{"formula": "C2 Si1 Ta4", "sg": "P6_3/mmc", "xc": "r²SCAN", "modulus of elasticity in shear [GPa]": 119, "modulus of elasticity in tension [GPa]": 310}
{"formula": "Ag1 Cd2 In1 S4", "sg": "Pmn2_1", "xc": "HSE06", "volume per atom [Å3/atom]": 25.2}
{"formula": "Ag2 Be1 S4 Si1", "sg": "Pc", "xc": "r2SCAN+rVV10", "net spin moment [Bohr magnetons per atom]": 0.00}
{"formula": "La3 O3 Sb1", "sg": "C2/m", "xc": "r²SCAN", "modulus of elasticity in shear [GPa]": 36, "modulus of elasticity in tension [GPa]": 94}
{"formula": "Cr1 O7 Sb1 Y2", "sg": "Imma", "xc": "HSE06", "calculated minimum direct energy gap [eV]": 3.97}
{"formula": "(10-12) Gd2 Tl1 surface", "sg": "P6_3/mmc", "xc": "r²SCAN", "WF [eV]": 3.34}
{"formula": "LiMnBO3", "sg": "P-6", "experimental value": "volume = 10.11 Å³/atom (diffraction)", "xc": "r2SCAN+U", "volume per atom [Å3/atom]": 10.1}
{"formula": "N2 Nb3", "sg": "R-3c", "case": "Va_N[0] center", "xc": "r2SCAN with the RPA's correction", "RPA-corrected E_f(V_N) [eV]": 2.47}
{"formula": "Ge2 Pd1 Rb6", "sg": "R-3m", "xc": "PBEsol", "calculated VBM–CBM gap [eV]": 0.00}
{"formula": "As16 Cd4 Cr1 In7 Sn4", "sg": "I-4", "xc": "r2SCAN+rVV10", "remark": "the magnetic order is undecided", "net spin moment [Bohr magnetons per atom]": 0.09}
{"formula": "V2Ru3In", "sg": "P4/mmm", "xc": "r²SCAN", "modulus of elasticity in shear [GPa]": 91, "modulus of elasticity in tension [GPa]": 239}
{"formula": "(010) B1 In15 Sb16 surface", "sg": "Cm", "xc": "r2SCAN+rVV10", "surface energy σ [J/m2]": 0.49}
{"formula": "Ga15HfSe40", "sg": "P1", "xc": "r2SCAN+rVV10", "bulk modulus [GPa]": 20}
{"formula": "Ag2 O6 Te1 Zr1", "sg": "R-3", "xc": "an optimally tuned hybrid (PBE-based)", "short-range HFX fraction α_SR (tuned) [%]": 43.0, "spread Ω of the Wannier function used in the optimal tuning [Å²]": 0.71}
{"formula": "tantalum orthoborate", "sg": "I4_1/amd", "xc": "r²SCAN", "separation between the self-trapped electron level and the bottom of the conduction band [eV]": 0.85, "electron self-trapping energy [eV]": 0.31}
{"formula": "Ge7 In16 Te32 Zn1", "sg": "I-4", "xc": "HSEsol", "formation energy from the elements [eV atom⁻¹]": -0.24}
{"formula": "Ho2 In1 Ni2", "sg": "Cmmm", "xc": "r2SCAN+rVV10", "crystal density [g/cc]": 9.58, "formation energy with respect to competing phases [meV per atom]": -25, "DOS at E_F [per eV per atom]": 0.50}
{"formula": "Sc2Te3", "sg": "Fddd", "case": "(010) surface", "xc": "the study of adsorption in HSE06+D4 (starting from r2SCAN+rVV10's structures)", "energy of adsorption of oxygen from D4-corrected HSE06 [eV]": 0.47, "energy of adsorption of sulfur from D4-corrected HSE06 [eV]": -0.49, "HSE06-D4 adsorption energy of O relative to that of S [eV]": 0.967}
{"formula": "Ca3MoO6", "sg": "P21/c", "xc": "r²SCAN", "modulus of elasticity in shear [GPa]": 68, "modulus of elasticity in tension [GPa]": 173}
{"formula": "(211) Au32 S15 Te1 surface", "sg": "P-43m", "xc": "r²SCAN", "remark": "may be polar", "surface energy σ [J/m2]": 0.55}
{"formula": "(112) Al2 Au2 Tb1 surface", "sg": "P4/nmm", "xc": "r²SCAN", "WF [eV]": 4.14}
{"formula": "Bi1 Gd12 O28 Ta3", "sg": "C2/m", "xc": "HSE06", "calculated band-gap energy (incl. SOC) [eV]": 3.72}
{"formula": "BaSnTeO6", "sg": "P312", "xc": "HSE06", "calculated VBM–CBM gap [eV]": 4.67}
{"formula": "Ca2 O8 Sn3", "sg": "C2/m", "xc": "HSE06", "net spin moment [Bohr magnetons per atom]": 0.00}